crystal; space group; case; theory; remark; result; experiment
monoclinic CCoFe2Ga; P2/m; Hg(Ga) defect, substituted fraction x = 1/6; DFT-r2SCAN; -; "electronic density of states near the Fermi level (within about 0.4 eV) 0.605 states/eV per atom; DOS spin polarization near E_F -44.39 %; net spin magnetization integrated over the cell 32.26 Bohr magnetons; maximum local spin moment 2.286 Bohr magnetons"; -
SrGa2B2O7; Cmcm; N substituting for O (site 4 of 4), 3.57% N; DFT-PBEsol; -; "net spin magnetization integrated over the cell 1 Bohr magnetons; maximum local spin moment 0.443 Bohr magnetons"; -
CuAsO4; I41md; (100) surface, 9.5 Å film; TM; doubtful: the gap is so narrow that the bands may be crossed or inverted; calculated E_gap 0.05 eV; -
δ-AlLiO2; -; neutral V(Al) defect, 40-atom supercell, elemental reference states; DFT-HSE06; doubtful: it includes the strain energy of another functional's geometry; E_f 13.46 eV; -
monoclinic Nb4Ni9Ti2; Cm; -; DFT-HSE06; doubtful: it includes the strain energy of another functional's geometry; E_f -0.12 eV/atom; -
Sc2SbS; R3m; (11-20) surface, 3.7 Å film; HSEsol; -; electronic density of states near the Fermi level (within about 0.2 eV) 0.425 states/eV per atom; -
rhombohedral C5HfNb3W; R3m; substitutional vanadium impurity at the Hf site, substituted fraction x = 1/4; r2SCAN+D3(BJ)-ATM+SOC; doubtful: the cells may differ in a second way, such as a distortion that only some of them made, so their differences needn't come from the stated change; electronic density of states near the Fermi level (within about 0.4 eV) 0.351 states/eV per atom; -
Cu2Al3; P-3m1; Sc substituting for Cu, 1 in 18; r2SCAN+rVV10; -; electronic density of states near the Fermi level (within about 0.4 eV) 0.302 states/eV per atom; -
K2MgZrSe4; P2/m; -; DFT-r2SCAN; -; "crystal density 4.027 g/cm³; mean nearest-neighbour distance 2.849 angstrom; cell parameter a 6.959 angstrom; lattice parameter b 4.003 angstrom; c lattice constant 7.898 angstrom; interaxial angle β in the conventional cell 107.2 °"; -
stannite-type Cu2Se4SnZn; -; -; DFT-PBEsol; -; "calculated ε(lowest unoccupied) − ε(highest occupied) 0.000 eV; calculated largest E_g near the Fermi energy 0.243 eV"; Cu2Se4SnZn (tetragonal (kesterite or stannite), I-4): band gap 0.95 eV (300 K, spectroscopic ellipsometry)
RuPt7Al8; Pm-3m; -; DFT-PBEsol; doubtful; "R(589 nm) 45.70 %; n(589 nm) 2.091; Im(ñ) at 589 nm 2.418"; -
monoclinic ordered Ba0.5Ca0.5AuBi; C2/m; -; DFT-PBEsol; -; electronic density of states near the Fermi level (within about 0.4 eV) 0.153 states/eV per atom; -
KTiPSe5; C2/m; (110) surface, 13.5 Å film; DFT (LDA); doubtful: it includes the strain energy of another functional's geometry; specific surface energy 0.39 J/m^2; -
monoclinic N4RuTiZr2; P21/m; -; EV93; -; electronic density of states near the Fermi level (within about 0.4 eV) 0.268 states/eV per atom; -
monoclinic Ga2Sn3Sr3; P21/m; -; DFT-HSE06; -; calculated ε(lowest unoccupied) − ε(highest occupied) 0.000 eV; -
monoclinic CNa2S3; C2/c; neutral S(C) defect, 36-atom supercell, elemental reference states; r2SCAN+D4; -; E_f -0.21 eV; -